Simulation summary

Task: estimate the PET-OMAD-S (machine-learned potential) result for tetragonal hafnium dioxide (ε_biax = -3% in the (110) plane).
Answer: energy relative to the unstrained cell 28.23 meV/atom and mean in-plane stress, positive in tension -15.23 GPa

Task: estimate the hybrid DFT (HSE06) result for Pb3Nb2O8 (lead niobium oxide) [R-3m].
Answer: volume 16 Å³ per atom

Task: estimate the hybrid DFT (HSE06) result for AcCsTeSe [R3m] (+1% axial strain in the [11-20] direction).
Answer: calculated band gap 2.8 eV

Q: What does DFT (r2SCAN) give for intermetallic SrRhNiGa2 [I-4m2]?
A: The density of states within about 0.2 eV of the Fermi level is 0.366 states/eV per atom, the Drude plasma energy (mean over directions) is 4.166 eV, the Drude plasma energy (in the basal plane) is 3.595 eV, the Drude plasma energy (along c) is 5.120 eV, the resistivity times mean free path, ρλ (mean over directions) is 19.12 10⁻¹⁶ Ω m² and the resistivity times mean free path, ρλ (in the basal plane) is 24.14 10⁻¹⁶ Ω m².

Q: What does hybrid DFT (HSE06) give for K2LiScI2Br4 [I4/m]?
A: The calculated smallest direct gap is 4.128 eV.

Task: estimate the DFT (PBEsol) result for Si3Ge2Sn [P3m1].
Answer: density of states within about 0.2 eV of the Fermi level 0.104 states/eV per atom, shear modulus (Hill average) 42.24 GPa, Young's modulus (Hill average) 105.9 GPa, elastic constant C11 127.8 GPa, elastic constant C12 45.73 GPa and elastic constant C13 35.72 GPa

Q: What does DFT (PBEsol) give for CaMg3Se4 [Cm]?
A: The static dielectric constant is 7.

Task: estimate the DFT (PBEsol) result for InLuB2O6 [R-3].
Answer: bulk modulus 160 GPa

Q: What does AM05 give for tantalum(V) oxide [C2/m] (ε_biax = -2% in the (100) plane)?
A: The calculated smallest direct gap is 3.274 eV.
As measured, unstrained Ta2O5 (Amm2) has a band gap of 4.0 eV (powder, diffuse reflectance).

Task: estimate the DFT (PBEsol) result for stannous oxide [P2_13].
Answer: lowest optical phonon at the zone centre (negative if imaginary) 81.87 cm⁻¹, mean lattice thermal conductivity at 300 K 4.768 W/(m K) and mean lattice thermal conductivity at 300 K with a single isotope of each element 4.852 W/(m K)

Q: What does r2SCAN+D4 give for Al4PAsSb2 [Amm2]?
A: The formation energy is -0.4 eV per atom.

Q: What does DFT (r2SCAN) give for beta-tungsten silicide (ε_biax = +2% in the (10-10) plane)?
A: The lowest optical phonon at the zone centre (negative if imaginary) is 147.9 cm⁻¹.

Q: What does DFT (PBEsol) give for magnesium metasilicate [R32] (under 4 GPa pressure) (remark: without LO-TO splitting)?
A: The highest zone-center phonon frequency is 830 cm⁻¹.
As measured, MgSiO3 (R-3) at ambient pressure has a highest zone-centre phonon of 802 cm⁻¹ (powder, 293 K, Raman spectroscopy).

Q: What does vdW-DF3-opt2 give for Ag4ICl3 [Pm-3m]?
A: The longitudinal speed of sound in a polycrystal is 3.220 km/s, the transverse speed of sound in a polycrystal is 1.303 km/s and the elastic Debye temperature is 154.6 K.

Q: What does hybrid DFT (HSE06) give for Zn7S3SeTe3 [R3m]?
A: The calculated smallest direct gap is 1.231 eV and the hole mass (harmonic mean over directions) is 0.321 m_e.

Task: estimate the HSEsol result for intermetallic Ti3RuRh2 [P4/mmm].
Answer: density of states within about 0.4 eV of the Fermi level 0.721 states/eV per atom